Relaxed structures from a DFT study of Pt on Zn's site in ZnTe (F-43m)

They can include metastable forms and reference structures, such as a clean host or a free molecule. Learned potentials proposed many of the starting structures, and made any amorphous part.

A periodic cell (PtTe64Zn63, charge -2), relaxed in r2SCAN+rVV10:
128
Lattice="-12.1628 0 12.1628 0 12.1628 12.1628 -12.1628 12.1628 0" pbc="T T T"
Pt -0.01 0.009 0.005
Te -10.65 10.642 4.535
Te -13.683 13.677 4.536
Te -4.56 4.558 4.559
Te -7.605 7.603 4.558
Zn -12.165 12.162 6.047
Zn -6.084 6.085 6.082
Zn -9.144 9.143 6.064
Zn -15.186 15.186 6.064
Te -7.605 4.557 7.605
Te -10.643 7.598 7.601
Te -4.559 7.603 7.605
Te -13.683 10.641 7.599
Te -7.6 10.641 7.6
Te -16.725 13.681 7.601
Te -10.645 13.679 7.596
Te -13.684 16.723 7.6
Zn -9.145 6.064 9.143
Zn -12.171 9.117 9.119
Zn -6.066 9.143 9.141
Zn -15.208 12.156 9.119
Zn -9.119 12.17 9.117
Zn -18.263 15.185 9.142
Zn -12.157 15.207 9.117
Zn -15.186 18.261 9.141
Te -10.645 4.53 10.648
Te -13.681 7.593 10.645
Te -7.601 7.599 10.642
Te -16.728 10.641 10.644
Te -10.643 10.641 10.643
Te -4.536 10.641 10.649
Te -19.791 13.676 10.644
Te -13.683 13.681 10.643
Te -7.597 13.679 10.645
Te -16.727 16.723 10.643
Te -10.644 16.725 10.644
Te -13.681 19.786 10.647
Zn -12.165 6.043 12.164
Zn -15.207 9.117 12.156
Zn -9.121 9.117 12.169
Zn -18.281 12.162 12.162
Zn -12.164 12.163 12.163
Zn -6.049 12.162 12.163
Zn -21.317 15.169 12.228
Zn -15.21 15.207 12.17
Zn -9.118 15.208 12.156
Zn -18.248 18.243 12.178
Zn -12.165 18.276 12.162
Zn -15.174 21.313 12.228
Te -13.681 4.53 13.683
Te -16.725 7.598 13.683
Te -10.645 7.593 13.682
Te -19.793 10.641 13.677
Te -13.683 10.64 13.683
Te -7.6 10.641 13.683
Te -22.827 13.658 13.665
Te -16.731 13.679 13.681
Te -10.643 13.681 13.684
Te -4.537 13.676 13.682
Te -19.759 16.729 13.687
Te -13.683 16.725 13.683
Te -7.6 16.724 13.684
Te -16.737 19.752 13.689
Te -10.649 19.786 13.68
Te -13.668 22.821 13.668
Zn -15.185 6.064 15.183
Zn -18.262 9.143 15.183
Zn -12.157 9.118 15.206
Zn -21.317 12.225 15.172
Zn -15.209 12.17 15.208
Zn -9.12 12.156 15.207
Zn -24.261 15.171 15.174
Zn -18.255 15.208 15.211
Zn -12.171 15.208 15.209
Zn -6.064 15.186 15.184
Zn -21.281 18.236 15.209
Zn -15.212 18.251 15.211
Zn -9.143 18.262 15.184
Zn -18.24 21.278 15.209
Zn -12.229 21.314 15.173
Zn -15.177 24.26 15.175
Te -13.684 7.599 16.725
Te -16.727 10.641 16.726
Te -10.644 10.641 16.728
Te -19.758 13.682 16.731
Te -13.681 13.678 16.73
Te -7.602 13.682 16.725
Te -22.803 16.731 16.732
Te -16.725 16.72 16.726
Te -10.643 16.724 16.727
Te -19.765 19.76 16.725
Te -13.689 19.752 16.736
Te -16.739 22.798 16.738
Zn -18.245 12.183 18.244
Zn -21.279 15.209 18.234
Zn -24.312 18.246 18.244
Zn -18.245 18.243 18.244
Zn -12.181 18.243 18.247
Zn -21.28 21.277 18.249
Zn -15.211 21.277 18.238
Zn -18.249 24.315 18.248
Zn -15.186 9.143 18.261
Zn -12.164 12.162 18.279
Zn -15.211 15.208 18.255
Zn -9.144 15.185 18.262
Te -13.678 10.64 19.791
Te -16.731 13.682 19.759
Te -10.645 13.675 19.791
Te -19.763 16.72 19.764
Te -13.686 16.728 19.76
Te -22.801 19.755 19.756
Te -16.725 19.76 19.765
Te -19.758 22.796 19.758
Zn -15.174 12.225 21.316
Zn -18.235 15.208 21.278
Zn -12.229 15.169 21.318
Zn -15.21 18.235 21.28
Zn -21.279 18.251 21.278
Zn -24.262 21.315 21.318
Zn -18.251 21.277 21.279
Zn -21.321 24.258 21.319
Te -13.666 13.659 22.826
Te -16.732 16.73 22.804
Te -19.756 19.755 22.801
Te -22.832 22.825 22.831
Zn -15.174 15.171 24.26
Zn -18.245 18.246 24.31
Zn -21.32 21.315 24.26

A periodic cell (PtTe64Zn63, charge -1, atomic moments summing to 0.7 μB), relaxed in r2SCAN+rVV10:
128
Lattice="-12.1628 0 12.1628 0 12.1628 12.1628 -12.1628 12.1628 0" pbc="T T T"
Te -10.64 10.639 4.549
Te -13.668 13.679 4.535
Te -4.558 4.554 4.558
Te -7.601 7.6 4.561
Zn -6.082 6.077 6.081
Zn -9.13 9.132 6.074
Zn -12.158 12.162 6.059
Zn -15.192 15.185 6.062
Te -7.605 4.554 7.606
Te -10.642 7.6 7.602
Te -4.561 7.599 7.602
Te -13.682 10.643 7.598
Te -7.598 10.64 7.6
Te -16.726 13.678 7.601
Te -10.641 13.68 7.596
Te -13.683 16.717 7.594
Zn -9.133 6.072 9.133
Zn -12.167 9.122 9.119
Zn -6.071 9.133 9.132
Zn -15.206 12.159 9.121
Zn -9.117 12.167 9.118
Zn -18.267 15.182 9.136
Zn -12.157 15.205 9.117
Zn -15.206 18.235 9.121
Zn -12.152 21.286 9.14
Te -10.646 4.548 10.645
Te -13.682 7.6 10.644
Te -7.6 7.6 10.642
Te -16.73 10.643 10.645
Te -10.641 10.64 10.642
Te -4.537 10.637 10.639
Te -13.683 13.683 10.643
Te -7.594 13.679 10.642
Te -16.734 16.715 10.642
Te -10.64 16.723 10.642
Te -13.691 19.748 10.636
Te -19.797 13.674 10.657
Zn -9.152 21.293 12.144
Pt -12.164 0.105 12.163
Zn -12.163 6.068 12.161
Zn -15.207 9.122 12.158
Zn -9.119 9.121 12.166
Zn -18.271 12.16 12.168
Zn -12.163 12.164 12.162
Zn -6.055 12.158 12.155
Zn -21.305 15.206 12.208
Zn -15.21 15.204 12.168
Zn -9.116 15.204 12.157
Zn -18.239 18.253 12.169
Zn -12.162 18.255 12.163
Zn -15.175 21.29 12.18
Te -13.599 22.783 13.611
Te -13.68 4.548 13.679
Te -16.725 7.6 13.683
Te -10.644 7.6 13.681
Te -19.788 10.64 13.684
Te -13.684 10.641 13.684
Te -7.596 10.643 13.681
Te -22.783 13.697 13.716
Te -16.731 13.679 13.684
Te -10.642 13.683 13.684
Te -4.529 13.674 13.667
Te -19.753 16.738 13.689
Te -13.685 16.723 13.684
Te -7.591 16.715 13.683
Te -16.722 19.766 13.687
Te -10.634 19.75 13.69
Zn -15.122 24.291 15.129
Zn -15.194 6.072 15.191
Zn -18.256 9.134 15.192
Zn -12.159 9.121 15.205
Zn -21.293 12.202 15.202
Zn -15.209 12.167 15.207
Zn -9.12 12.159 15.204
Zn -24.282 15.214 15.192
Zn -18.25 15.209 15.209
Zn -12.169 15.205 15.208
Zn -6.059 15.182 15.188
Zn -21.28 18.25 15.207
Zn -15.208 18.248 15.207
Zn -9.12 18.235 15.203
Zn -18.236 21.29 15.206
Zn -12.175 21.288 15.184
Te -13.684 7.6 16.724
Te -16.728 10.641 16.725
Te -10.643 10.643 16.728
Te -19.753 13.688 16.735
Te -13.684 13.68 16.73
Te -7.599 13.679 16.725
Te -22.798 16.743 16.739
Te -16.726 16.726 16.725
Te -10.642 16.717 16.731
Te -19.761 19.771 16.726
Te -13.687 19.766 16.723
Te -16.701 22.819 16.701
Zn -18.245 12.176 18.243
Zn -21.279 15.209 18.239
Zn -15.211 15.208 18.248
Zn -18.244 18.251 18.244
Zn -12.169 18.255 18.236
Zn -15.207 21.29 18.236
Zn -18.245 24.314 18.243
Zn -12.158 6.092 18.25
Zn -15.197 9.132 18.25
Zn -12.168 12.161 18.266
Zn -9.135 15.185 18.262
Zn -21.282 21.289 18.25
Te -13.692 16.745 19.747
Te -13.685 10.638 19.777
Te -16.735 13.686 19.753
Te -10.659 13.68 19.79
Te -19.763 16.726 19.763
Te -22.801 19.765 19.765
Te -16.727 19.773 19.762
Te -19.788 22.819 19.787
Zn -15.196 12.201 21.285
Zn -18.24 15.209 21.278
Zn -12.21 15.215 21.293
Zn -21.281 18.248 21.28
Zn -15.209 18.251 21.279
Zn -18.254 21.291 21.282
Zn -21.368 24.292 21.357
Te -13.705 13.697 22.772
Te -16.736 16.741 22.798
Te -19.767 19.767 22.802
Te -22.891 22.785 22.876
Zn -15.187 15.206 24.276
Zn -18.251 18.254 24.317

A periodic cell (PtTe27Zn26, charge +2), relaxed in HSE06:
54
Lattice="9.1221 0 -9.1221 0 9.1221 -9.1221 9.1221 9.1221 0" pbc="T T T"
Te 16.773 16.857 -16.776
Te 13.699 13.699 -16.722
Te 10.751 10.463 -16.608
Zn 9.162 6.143 -15.201
Zn 9.125 12.144 -15.174
Te 13.685 10.702 -13.679
Te 10.646 13.7 -13.663
Te 16.725 13.697 -13.695
Te 13.684 16.71 -13.682
Te 10.654 7.582 -13.629
Te 7.618 10.638 -13.644
Zn 6.097 6.093 -12.144
Zn 9.131 9.119 -12.125
Zn 12.141 12.177 -12.135
Te 16.615 10.438 -10.759
Te 13.625 7.574 -10.654
Te 10.614 4.483 -10.614
Te 7.614 7.582 -10.63
Te 4.598 10.636 -10.625
Te 10.632 10.652 -10.632
Te 7.615 13.715 -10.631
Te 13.672 13.695 -10.637
Te 10.587 16.858 -10.595
Zn 15.207 6.142 -9.158
Pt 9.124 0.196 -9.119
Zn 3.038 6.144 -9.078
Zn 9.122 6.067 -9.121
Zn 6.119 9.119 -9.112
Zn 12.125 9.114 -9.132
Zn 3.064 12.14 -9.121
Zn 15.19 12.131 -9.111
Zn 9.12 12.18 -9.124
Te 7.63 4.483 -7.627
Te 4.613 7.582 -7.59
Te 10.63 7.579 -7.613
Te 13.642 10.632 -7.618
Te 7.611 10.652 -7.611
Te 10.626 13.712 -7.616
Zn 3.027 3.083 -6.094
Zn 6.099 6.008 -6.104
Zn 12.149 6.092 -6.095
Zn 9.112 9.116 -6.118
Zn 6.107 12.177 -6.103
Zn 6.046 0.109 -6.042
Zn 3.169 9.027 -5.951
Te 4.559 4.536 -4.562
Te 7.589 7.574 -4.619
Te 10.626 10.633 -4.601
Zn 5.949 9.011 -3.173
Zn 3.079 0.108 -3.076
Zn 9.129 12.136 -3.06
Zn 6.095 3.085 -3.026
Zn 3.018 6.008 -3.021
Zn 9.089 6.142 -3.042

A periodic cell (PtTe27Zn26, charge +1, net moment 1 μB), relaxed in HSE06 with forces of up to 0.11 eV/Å left:
54
Lattice="9.1221 0 -9.1221 0 9.1221 -9.1221 9.1221 9.1221 0" pbc="T T T"
Zn 12.173 12.168 -18.219
Te 16.806 16.752 -16.804
Te 13.694 13.705 -16.709
Te 10.722 10.573 -16.621
Zn 9.135 12.174 -15.174
Te 7.621 10.629 -13.664
Te 13.681 10.673 -13.675
Te 10.653 13.706 -13.66
Te 16.71 13.702 -13.689
Te 13.678 16.75 -13.676
Te 10.651 7.578 -13.648
Zn 6.081 6.105 -12.15
Zn 6.079 12.163 -12.156
Zn 18.228 12.164 -12.173
Zn 9.133 9.111 -12.137
Zn 12.153 12.17 -12.145
Te 13.65 7.574 -10.651
Te 16.644 10.545 -10.727
Te 10.621 4.511 -10.621
Te 7.606 7.591 -10.627
Te 4.569 10.631 -10.613
Te 10.638 10.641 -10.635
Te 7.599 13.669 -10.638
Te 13.667 13.702 -10.64
Te 10.542 16.755 -10.565
Pt 9.128 0.16 -9.11
Zn 3.027 6.11 -9.079
Zn 9.119 6.068 -9.117
Zn 6.096 9.114 -9.103
Zn 12.142 9.107 -9.131
Zn 9.119 12.162 -9.117
Zn 15.194 12.157 -9.128
Te 7.614 4.511 -7.613
Te 4.582 7.583 -7.585
Te 10.63 7.588 -7.606
Te 7.598 10.644 -7.597
Te 13.668 10.625 -7.621
Te 10.637 13.67 -7.598
Zn 6.104 0.061 -6.097
Zn 3.039 3.041 -6.079
Zn 6.086 6.034 -6.091
Zn 0.033 6.102 -6.076
Zn 12.157 6.105 -6.079
Zn 9.105 9.111 -6.096
Zn 6.086 12.17 -6.083
Zn 3.107 9.077 -5.999
Te 4.558 4.53 -4.558
Te 7.583 7.576 -4.59
Te 10.615 10.63 -4.573
Zn 6.005 9.066 -3.111
Zn 3.014 0.067 -3.012
Zn 3.026 6.03 -3.024
Zn 9.082 6.099 -3.038
Zn 6.085 6.101 -0.029

A periodic cell (PtTe27Zn26, net moment 2 μB), relaxed in HSE06 with forces of up to 0.17 eV/Å left:
54
Lattice="9.1221 0 -9.1221 0 9.1221 -9.1221 9.1221 9.1221 0" pbc="T T T"
Zn 12.168 12.139 -18.206
Te 16.79 16.81 -16.794
Te 13.7 13.705 -16.731
Te 10.734 10.572 -16.625
Zn 9.121 6.132 -15.23
Zn 9.158 12.141 -15.193
Zn 15.211 12.183 -15.208
Te 10.646 7.578 -13.66
Te 7.61 10.636 -13.676
Te 13.685 10.666 -13.68
Te 10.637 13.705 -13.665
Te 16.733 13.703 -13.696
Te 13.684 16.738 -13.682
Zn 6.08 6.088 -12.162
Zn 9.127 9.12 -12.153
Zn 18.212 12.134 -12.164
Zn 6.088 12.168 -12.153
Zn 12.159 12.183 -12.153
Te 16.639 10.55 -10.731
Te 10.625 4.498 -10.626
Te 7.606 7.586 -10.636
Te 13.657 7.574 -10.649
Te 4.564 10.636 -10.633
Te 10.642 10.644 -10.641
Te 7.604 13.696 -10.641
Te 13.67 13.702 -10.63
Te 10.57 16.808 -10.578
Zn 15.206 12.132 -9.154
Pt 9.129 0.217 -9.116
Zn 3.01 6.131 -9.12
Zn 9.124 6.061 -9.121
Zn 15.232 6.13 -9.12
Zn 6.088 9.12 -9.117
Zn 12.157 9.118 -9.125
Zn 9.121 12.177 -9.122
Te 7.619 4.499 -7.619
Te 4.583 7.578 -7.598
Te 10.637 7.585 -7.607
Te 7.601 10.643 -7.602
Te 13.677 10.635 -7.611
Te 10.637 13.696 -7.605
Zn 6.099 0.02 -6.097
Zn 6.101 6.034 -6.105
Zn 12.167 6.088 -6.078
Zn 9.118 9.118 -6.088
Zn 12.156 12.17 -6.089
Zn 3.108 9.072 -6.013
Te 4.559 4.543 -4.561
Te 7.594 7.574 -4.588
Te 10.633 10.635 -4.569
Zn 6.015 9.065 -3.107
Zn 3.023 0.02 -3.023
Zn 3.017 6.034 -3.019
Zn 9.124 6.129 -3.015

A periodic cell (PtTe27Zn26, charge -1, net moment 1 μB), relaxed in HSE06 with forces of up to 0.16 eV/Å left:
54
Lattice="9.1221 0 -9.1221 0 9.1221 -9.1221 9.1221 9.1221 0" pbc="T T T"
Zn 12.129 12.152 -18.197
Te 16.805 16.701 -16.807
Te 10.643 10.634 -16.7
Te 13.676 13.686 -16.728
Zn 15.265 18.192 -15.272
Zn 12.135 9.148 -15.213
Zn 9.151 12.16 -15.219
Zn 15.179 12.163 -15.196
Zn 12.166 15.21 -15.195
Te 10.637 7.576 -13.696
Te 7.597 10.621 -13.711
Te 13.669 10.623 -13.687
Te 10.634 13.688 -13.682
Te 16.707 13.688 -13.694
Te 13.669 16.754 -13.685
Zn 12.15 6.074 -12.154
Zn 9.117 9.112 -12.182
Zn 15.205 9.142 -12.159
Zn 6.058 12.117 -12.17
Zn 12.163 12.164 -12.176
Zn 18.19 12.161 -12.154
Zn 15.18 15.212 -12.176
Zn 9.122 15.198 -12.142
Zn 12.077 18.195 -12.099
Te 10.64 10.621 -10.652
Te 16.694 10.634 -10.679
Te 7.576 13.641 -10.658
Te 10.628 4.535 -10.642
Te 7.586 7.595 -10.645
Te 13.692 7.577 -10.649
Te 4.516 10.618 -10.636
Te 13.661 13.693 -10.647
Te 10.534 16.705 -10.567
Zn 15.211 12.155 -9.177
Pt 9.106 0.089 -9.125
Zn 9.111 6.069 -9.126
Zn 6.047 9.112 -9.117
Zn 12.175 9.11 -9.13
Zn 9.112 12.152 -9.125
Zn 6.105 15.202 -9.107
Zn 12.113 15.207 -9.139
Te 7.589 4.536 -7.611
Te 4.527 7.579 -7.602
Te 10.632 7.592 -7.607
Te 7.582 10.623 -7.6
Te 13.706 10.619 -7.616
Te 10.642 13.64 -7.591
Zn 6.072 6.074 -6.095
Zn 9.104 9.11 -6.068
Zn 12.165 12.116 -6.077
Zn 9.102 15.199 -6.107
Te 4.55 4.536 -4.565
Te 7.584 7.575 -4.555
Te 10.619 10.622 -4.542

A periodic cell (PtTe27Zn26, charge -2), relaxed in HSE06:
54
Lattice="9.1221 0 -9.1221 0 9.1221 -9.1221 9.1221 9.1221 0" pbc="T T T"
Zn 12.12 12.121 -18.171
Zn 15.23 15.232 -18.172
Te 10.611 10.606 -16.735
Te 13.671 13.669 -16.723
Te 16.74 16.74 -16.74
Zn 12.124 9.18 -15.228
Zn 9.177 12.124 -15.227
Zn 15.181 12.172 -15.179
Zn 12.165 15.185 -15.19
Zn 18.176 15.232 -15.228
Zn 15.225 18.181 -15.223
Te 10.633 7.588 -13.695
Te 7.586 10.634 -13.692
Te 13.677 10.62 -13.677
Te 10.63 13.67 -13.681
Te 16.722 13.67 -13.671
Te 13.674 16.706 -13.674
Zn 9.117 9.122 -12.177
Zn 12.174 12.171 -12.174
Zn 15.195 15.188 -12.161
Zn 12.143 6.093 -12.14
Zn 15.229 9.18 -12.122
Zn 18.173 12.121 -12.118
Zn 6.082 12.156 -12.142
Zn 9.182 15.232 -12.122
Zn 12.123 18.175 -12.12
Te 10.636 4.527 -10.637
Te 7.597 7.592 -10.633
Te 13.695 7.588 -10.632
Te 4.534 10.632 -10.64
Te 10.638 10.635 -10.638
Te 16.737 10.603 -10.611
Te 7.593 13.693 -10.636
Te 13.68 13.673 -10.633
Te 10.601 16.744 -10.604
Zn 15.229 12.125 -9.177
Zn 12.123 15.234 -9.181
Pt 9.112 0.021 -9.103
Zn 9.116 6.052 -9.113
Zn 6.053 9.122 -9.112
Zn 12.179 9.121 -9.114
Zn 9.117 12.184 -9.113
Te 7.591 4.529 -7.593
Te 4.534 7.588 -7.598
Te 10.634 7.59 -7.595
Te 7.593 10.634 -7.592
Te 13.692 10.635 -7.588
Te 10.638 13.694 -7.593
Zn 6.088 6.094 -6.085
Zn 12.148 12.157 -6.079
Zn 9.116 9.121 -6.049
Te 4.554 4.557 -4.552
Te 7.597 7.588 -4.534
Te 10.641 10.633 -4.535

A periodic cell (PtTe27Zn26, charge +4), relaxed in HSE06:
54
Lattice="9.1221 0 -9.1221 0 9.1221 -9.1221 9.1221 9.1221 0" pbc="T T T"
Te 13.677 13.661 -16.754
Te 16.835 16.792 -16.653
Te 10.492 10.555 -16.642
Zn 12.168 9.085 -15.135
Te 13.68 10.658 -13.69
Te 10.668 13.645 -13.7
Te 16.692 13.655 -13.693
Te 13.677 16.672 -13.696
Te 10.637 7.593 -13.611
Te 7.573 10.632 -13.609
Zn 6.086 6.078 -12.149
Zn 9.101 9.129 -12.11
Zn 12.145 12.155 -12.136
Te 10.52 16.742 -10.772
Te 16.838 10.538 -10.709
Te 10.627 4.556 -10.637
Te 7.572 7.577 -10.63
Te 13.717 7.605 -10.642
Te 4.519 10.614 -10.63
Te 10.639 10.618 -10.631
Te 7.602 13.667 -10.647
Te 13.679 13.656 -10.635
Zn 6.117 3.015 -9.097
Zn 12.104 3.016 -9.145
Zn 9.108 6.104 -9.127
Zn 6.068 9.129 -9.132
Zn 12.154 9.125 -9.124
Zn 9.11 12.159 -9.13
Zn 12.122 15.224 -9.115
Pt 9.153 18.189 -9.147
Te 7.593 4.557 -7.617
Te 4.506 7.609 -7.624
Te 10.649 7.574 -7.63
Te 7.586 10.621 -7.633
Te 13.696 10.613 -7.628
Te 10.623 13.667 -7.622
Zn 3.075 3.067 -6.125
Zn 6.019 6.082 -6.118
Zn 12.142 6.079 -6.112
Zn 9.12 9.13 -6.144
Zn 6.08 12.161 -6.119
Zn 6.046 0.078 -6.011
Zn 8.993 3.089 -5.99
Zn 0.102 6.042 -5.997
Te 7.587 7.588 -4.654
Te 4.549 4.553 -4.569
Te 10.647 10.63 -4.647
Zn 9.003 6.021 -3.162
Zn 3.064 0.072 -3.13
Zn 0.105 3.079 -3.13
Zn 6.062 9.082 -3.114
Zn 6.02 3.069 -3.004
Zn 3.076 6.077 -3.012
Zn 6.111 6.11 -0.019

A periodic cell (PtTe27Zn26, charge +3, net moment 1 μB), relaxed in HSE06:
54
Lattice="9.1221 0 -9.1221 0 9.1221 -9.1221 9.1221 9.1221 0" pbc="T T T"
Te 10.601 10.516 -16.732
Te 13.674 13.665 -16.724
Te 16.709 16.784 -16.697
Te 13.676 10.671 -13.689
Te 10.65 13.664 -13.689
Te 16.701 13.664 -13.693
Te 13.674 16.671 -13.692
Te 10.641 7.595 -13.64
Te 7.599 10.631 -13.635
Zn 6.095 6.083 -12.144
Zn 9.118 9.116 -12.12
Zn 12.137 12.15 -12.146
Te 16.744 10.509 -10.656
Te 13.676 13.663 -10.655
Te 10.628 16.782 -10.696
Te 10.62 4.531 -10.634
Te 7.595 7.581 -10.638
Te 13.658 7.595 -10.65
Te 4.576 10.624 -10.639
Te 10.631 10.637 -10.637
Te 7.611 13.699 -10.632
Zn 6.06 3.036 -9.075
Zn 3.05 6.096 -9.085
Zn 9.113 6.089 -9.129
Zn 6.1 9.114 -9.126
Zn 12.126 9.112 -9.136
Zn 9.11 12.155 -9.132
Pt 9.11 18.176 -9.134
Te 7.607 4.531 -7.623
Te 4.565 7.598 -7.612
Te 10.631 7.58 -7.621
Te 7.593 10.637 -7.623
Te 13.647 10.622 -7.621
Te 10.611 13.696 -7.633
Zn 3.033 3.084 -6.112
Zn 6.056 6.05 -6.1
Zn 12.133 6.081 -6.115
Zn 9.106 9.113 -6.14
Zn 6.09 12.15 -6.114
Zn 6.01 0.11 -6.006
Zn 9.05 3.052 -6.042
Zn 0.062 6.083 -6.037
Zn 3.088 9.058 -6.017
Te 4.549 4.539 -4.571
Te 7.584 7.59 -4.621
Te 10.626 10.627 -4.627
Zn 3.098 0.109 -3.129
Zn 0.066 3.052 -3.091
Zn 9.05 6.079 -3.103
Zn 6.015 9.051 -3.123
Zn 6.071 3.086 -3.025
Zn 3.048 6.051 -3.037
Zn 3.049 3.04 -0.052
Zn 6.053 6.093 -0.046

A periodic cell (PtTe27Zn26), relaxed in HSE06 with forces of up to 0.12 eV/Å left:
54
Lattice="9.1221 0 -9.1221 0 9.1221 -9.1221 9.1221 9.1221 0" pbc="T T T"
Te 16.883 16.637 -16.818
Te 10.628 10.65 -16.679
Te 13.685 13.706 -16.726
Zn 6.178 9.114 -15.292
Zn 12.139 9.148 -15.203
Zn 15.182 12.163 -15.211
Te 10.656 7.58 -13.68
Te 7.623 10.621 -13.705
Te 13.668 10.642 -13.696
Te 10.657 13.705 -13.682
Te 16.683 13.71 -13.707
Te 13.671 16.785 -13.692
Zn 9.093 3.1 -12.189
Zn 6.059 6.12 -12.174
Zn 9.132 9.107 -12.171
Zn 15.2 9.148 -12.187
Zn 6.046 12.098 -12.182
Zn 12.162 12.163 -12.174
Te 13.703 7.588 -10.658
Te 10.651 10.623 -10.655
Te 16.708 10.66 -10.72
Te 7.574 13.6 -10.664
Te 13.657 13.709 -10.661
Te 10.633 4.561 -10.646
Te 7.592 7.605 -10.645
Te 4.511 10.614 -10.62
Te 10.463 16.638 -10.566
Zn 15.214 12.192 -9.167
Zn 6.111 15.186 -9.156
Pt 9.101 0.065 -9.142
Zn 12.131 3.062 -9.092
Zn 9.117 6.09 -9.127
Zn 6.056 9.107 -9.113
Zn 12.177 9.108 -9.14
Zn 9.117 12.127 -9.126
Zn 12.115 15.19 -9.1
Te 7.594 4.561 -7.615
Te 4.524 7.586 -7.602
Te 10.637 7.607 -7.612
Te 7.578 10.624 -7.602
Te 13.718 10.618 -7.637
Te 10.655 13.601 -7.591
Zn 9.133 3.087 -6.077
Zn 0.055 6.034 -6.069
Zn 6.055 6.072 -6.098
Zn 12.168 6.114 -6.084
Zn 9.101 9.11 -6.083
Zn 12.189 12.103 -6.069
Te 4.556 4.526 -4.565
Te 7.57 7.581 -4.58
Te 10.605 10.626 -4.552
Zn 9.05 6.03 -3.07
Zn 3.054 6.072 -3.036
Zn 12.049 9.115 -2.964

A periodic cell (PtTe27Zn26), relaxed in HSE06:
54
Lattice="9.1221 0 -9.1221 0 9.1221 -9.1221 9.1221 9.1221 0" pbc="T T T"
Zn 12.143 12.15 -18.21
Te 16.804 16.76 -16.792
Te 13.69 13.702 -16.736
Te 10.707 10.592 -16.629
Zn 6.121 9.117 -15.238
Zn 9.133 12.162 -15.195
Zn 15.2 12.179 -15.219
Te 10.652 7.569 -13.661
Te 7.606 10.627 -13.683
Te 13.675 10.669 -13.69
Te 10.634 13.702 -13.675
Te 16.716 13.7 -13.704
Te 13.675 16.74 -13.692
Zn 9.125 9.11 -12.163
Zn 6.056 12.129 -12.163
Zn 12.151 12.178 -12.161
Zn 18.218 12.156 -12.179
Zn 15.189 15.216 -12.171
Te 13.678 7.569 -10.66
Te 10.646 10.627 -10.65
Te 16.645 10.574 -10.748
Te 7.589 13.651 -10.651
Te 10.617 4.516 -10.631
Te 7.59 7.596 -10.643
Te 4.526 10.623 -10.636
Te 13.662 13.698 -10.644
Te 10.541 16.755 -10.598
Zn 15.211 12.144 -9.167
Pt 9.123 0.197 -9.129
Zn 9.113 6.078 -9.13
Zn 6.055 9.11 -9.121
Zn 12.172 9.109 -9.139
Zn 9.112 12.141 -9.131
Zn 6.117 15.224 -9.134
Zn 12.109 15.223 -9.124
Te 7.607 4.517 -7.63
Te 4.543 7.572 -7.604
Te 10.634 7.595 -7.618
Te 7.578 10.627 -7.611
Te 13.695 10.623 -7.624
Te 10.632 13.652 -7.613
Zn 6.065 6.035 -6.118
Zn 0.025 6.092 -6.1
Zn 12.161 6.094 -6.088
Zn 9.101 9.11 -6.096
Zn 12.168 12.13 -6.096
Zn 3.081 9.091 -6.022
Te 4.551 4.525 -4.571
Te 7.57 7.565 -4.604
Te 10.618 10.626 -4.579
Zn 6.022 9.084 -3.116
Zn 3.035 6.035 -3.023
Zn 9.079 6.089 -3.039
Zn 12.106 9.115 -3.022

A periodic cell (PtTe27Zn26, charge +1, net moment 3 μB), relaxed in HSE06:
54
Lattice="9.1221 0 -9.1221 0 9.1221 -9.1221 9.1221 9.1221 0" pbc="T T T"
Te 10.608 10.616 -16.759
Te 13.674 13.669 -16.717
Te 16.707 16.714 -16.707
Te 10.641 7.607 -13.678
Te 7.605 10.641 -13.67
Te 13.682 10.648 -13.684
Te 10.648 13.67 -13.691
Te 16.716 13.671 -13.676
Te 13.682 16.707 -13.683
Zn 12.158 12.158 -12.158
Zn 6.094 6.09 -12.149
Zn 9.125 9.127 -12.149
Te 10.659 16.715 -10.655
Te 10.642 4.574 -10.642
Te 7.603 7.602 -10.64
Te 13.679 7.607 -10.64
Te 4.574 10.64 -10.639
Te 10.641 10.641 -10.64
Te 16.751 10.624 -10.612
Te 7.608 13.681 -10.636
Te 13.69 13.671 -10.649
Zn 6.076 3.057 -9.081
Zn 3.065 6.071 -9.088
Zn 9.123 6.098 -9.12
Zn 6.094 9.127 -9.118
Zn 12.152 9.127 -9.122
Zn 9.123 12.159 -9.121
Pt 9.116 18.182 -9.126
Te 7.602 4.573 -7.6
Te 4.567 7.607 -7.601
Te 10.641 7.602 -7.603
Te 7.603 10.641 -7.602
Te 13.67 10.64 -7.604
Te 10.637 13.68 -7.606
Zn 6.06 0.051 -6.056
Zn 3.043 3.059 -6.078
Zn 9.088 3.053 -6.076
Zn 0.031 6.071 -6.056
Zn 6.076 6.092 -6.071
Zn 12.152 6.088 -6.091
Zn 3.045 9.114 -6.076
Zn 9.121 9.127 -6.091
Zn 6.086 12.158 -6.085
Te 4.561 4.561 -4.56
Te 7.604 7.607 -4.563
Te 10.639 10.64 -4.572
Zn 3.065 0.051 -3.061
Zn 9.096 6.071 -3.061
Zn 0.038 3.057 -3.045
Zn 6.082 3.061 -3.039
Zn 3.05 6.092 -3.046
Zn 6.076 9.114 -3.046
Zn 3.045 3.054 -0.036
Zn 6.059 6.07 -0.028
